Simulation summary

At the DFT (PBE) level, a sheet of WMoTe4 shows an ionisation energy of 4.8 eV. At the PET-OMat-S+D3(BJ) (machine-learned potential) level, trigonal ordered ZnS$_{0.5}$Se$_{0.5}$ (P3m1, No. 156) shows a cell volume per atom of 21 Å³/atom. According to DFT (PBE), tetragonal Hf$_2$O$_9$Sr$_3$Zr (P4/mmm, No. 123) has a cell volume per atom of 14 Å³/atom. Experiment gives MnP4 (P-1) a volume of 14.60 Å³/atom (diffraction). According to DFT (PBEsol), tetragonal MnP$_4$ (I4/mmm, No. 139) (I4/mmm before relaxation) (remark: not the ground state) has a cell volume per atom of 14 Å³/atom. According to DFT (PBE), CoNiGeSi (Pm) (-2.4% uniaxial strain along [100], other dimensions held) has a mean NN distance of 2.292 Å, a d$_{min}$(Si–first shell) of 2.258 Å and a longest Si–X distance (X = first-shell neighbor) of 2.699 Å. At the rev-vdW-DF2 level, orthorhombic La$_2$O$_7$Ti$_2$ (Cmc2$_1$, No. 36) (biaxially strained by -2.25% in the (001) plane, cell otherwise fixed) shows a hole conductivity effective mass (directional harmonic mean) of 2.163 m₀, a strain energy of 15.46 meV atom⁻¹ and an average of the two in-plane principal stresses (tension taken as positive) of -9.126 GPa. At the HSE06@PBE level, monoclinic Al$_3$AsGaSb$_3$ (Cm, No. 8) shows a theoretical energy band gap of 1.0 eV. According to vdW-DF-cx, Mg3Cd2O5 (I4/mmm) (+2.4% biaxial strain in the (100) plane, other dimensions held) (remark: doubtful) has a hole conductivity effective mass (directional harmonic mean) of 0.743 m₀. According to MACE-MPA-0 (machine-learned potential), tetragonal O$_7$Rh$_2$Sr$_3$ (I4/mmm, No. 139) (remark: without LO-TO splitting) has a highest phonon wavenumber at q = 0 (without LO–TO splitting) of 553 cm-1. At the DFT (r2SCAN) level, tetragonal F$_4$HgRb$_2$ (I4/mmm, No. 139) (at 0.5 GPa) shows a volumetric change of -1.241 %. According to r2SCAN+rVV10, Ruddlesden-Popper MnO$_4$Sr$_2$ (biaxially strained by +1.6% in the (001) plane) has a theoretical energy band gap of 0.8 eV. According to PBEsol+D3(BJ), cubic AsSbSr$_3$ (Pm$\bar{3}$m, No. 221) (at 2 GPa) has a cell volume per atom of 35 Å³/atom.